Compound & Space group & System & Method & Remark & Result & measured \\
\hline
tetragonal SiO$_2$ & I-42d & iron-for-silicon substitution (FeSi), 6.25% Fe-doped & r2SCANh & - & theoretical widest gap near the Fermi level 2.386 eV; theoretical gap between filled and empty levels 1.988 eV; net spin moment of the cell 4 μB; largest spin moment on one atom 3.195 μB & undoped SiO2 (phase not stated): band gap = 9.0 eV (indirect) \\
monoclinic InAl$_2$P$_3$ & Cc & - & HSE06 & - & formation energy -0.59 eV/atom & - \\
tetragonal HfNi$_7$As$_2$ & I4/mmm & - & optB86b-vdW & - & density of states within about 0.4 eV of the Fermi level 0.470 states/eV per atom & - \\
orthorhombic SrMg$_2$Sn$_2$ & Cmme & - & vdW-DF2 & - & density of states within about 0.4 eV of the Fermi level 0.211 states/eV per atom & - \\
tetragonal Ru$_2$NiCuAl$_4$ & I4mm & (1 0 0) facet, film 6.0 angstroms in thickness & HSE12s & doubtful: it includes the strain energy of another functional's geometry & surface energy 2.15 J/m2 & - \\
hexagonal Nb$_4$SnC$_2$P & P-6m2 & - & MS1 & - & density of states within about 0.4 eV of the Fermi level 0.411 states/eV per atom & - \\
tetragonal Ca$_2$AuCu$_3$Ge$_4$ & P-4m2 & - & r2SCAN & - & density of states within about 0.4 eV of the Fermi level 0.359 states/eV per atom & - \\
RbScS2 & R-3m & (11-20) surface, 9.5 Å film & r2SCAN & - & surface energy 0.57 J/m2 & - \\
cubic LaOH & F-43m & neutral oxygen vacancy (VO), 24 atoms per supercell & DD-RSH-CAM & - & theoretical widest gap near the Fermi level 3.501 eV; theoretical gap between filled and empty levels 0.650 eV & - \\
monoclinic ZnAl$_3$ & C2/m & (0 1 0) facet, film 4.2 angstroms in thickness & PBEsol & - & theoretical band gap 0.00 eV & - \\
rhombohedral Ca$_2$RhPt$_3$ & R-3m & neutral hydrogen at an interstitial site (H$_{\mathrm{i}}$), 24-atom supercell, referenced to the pure elements & rev-vdW-DF2 & doubtful: it includes the strain energy of another functional's geometry & formation energy 0.42 eV & - \\
trigonal Mg$_3$Y$_3$IrCuZn & P3 & neutral magnesium vacancy (VMg), 27-atom supercell, referenced to the pure elements & HSE06 & doubtful: it includes the strain energy of another functional's geometry & formation energy 1.49 eV & - \\
hexagonal CrB$_2$ & P6$_3$/mmc & neutral boron vacancy (VB) (site 2 of 3), 48 atoms per supercell & HSE06 & - & density of states within about 0.4 eV of the Fermi level 0.277 states/eV per atom & - \\
monoclinic Ti$_2$Se & C2/m & - & PBEsol & - & volume 17.5 Å³/atom & Ti2Se (Pnnm): volume = 16.46 Å³/atom (diffraction) \\
monoclinic Nb$_2$PdS$_6$ & C2/m & - & r2SCAN+D3(BJ) & - & theoretical band gap 0.00 eV & - \\
orthorhombic Ag$_2$SiTe$_3$ & Imm2 & (0 1 0) facet, film 6.5 angstroms in thickness & PET-OMat-S (machine-learned potential) & - & surface energy 0.14 J/m2 & - \\
Ga3PAs2 & - & (010) film, about 10 Å thick ({10-10} on the underlying hexagonal axes) & HSE06 & - & theoretical band gap 1.68 eV & - \\
tetragonal RhPt$_3$Zn$_4$ & P4/mmm & - & SevenNet-0 (machine-learned potential) & - & shear modulus (Hill average) 17.49 GPa; Young's modulus (Hill average) 50.66 GPa; elastic constant C11 217.9 GPa; elastic constant C12 108.5 GPa; elastic constant C13 159.5 GPa; elastic constant C33 182.6 GPa & - \\
Ni5Cu3 & R-3m & neutral Cu-on-Ni antisite (site 2 of 3), 32-atom cell & r2SCAN & - & mean outward shift of the defect site's first shell of neighbours 0.011 Å; largest shift of a host atom 0.020 Å & - \\
tetragonal La$_2$Ag$_3$CuAl$_4$ & P-4m2 & gallium-for-aluminum substitution (GaAl) (site 2 of 3), 5% Ga-doped & HSE12s & - & density of states within about 0.4 eV of the Fermi level 0.534 states/eV per atom & - \\
Ni$_4$Au$_2$Si$_7$ & - & (001)-oriented film, ≈8 Å thick, Ni → Pt substitution at the outermost Ni sites & TM & - & density of states within about 0.2 eV of the Fermi level 0.384 states/eV per atom & - \\
In4GaAs4Sb & Cm & (010) surface, 8.6 Å film & r2SCAN+D3(BJ)-ATM & - & ionization energy 5.05 eV & - \\
Y4Au3Zn & P4/mmm & (110) surface, 12.6 Å film & HSE12s & - & work function 3.43 eV & - \\
Mg3Cu2Zn2P4 & P-3m1 & neutral P vacancy (7-fold site), 33-atom cell, from the pure elements & HSE06 & doubtful: it includes the strain energy of another functional's geometry & formation energy 2.45 eV & - \\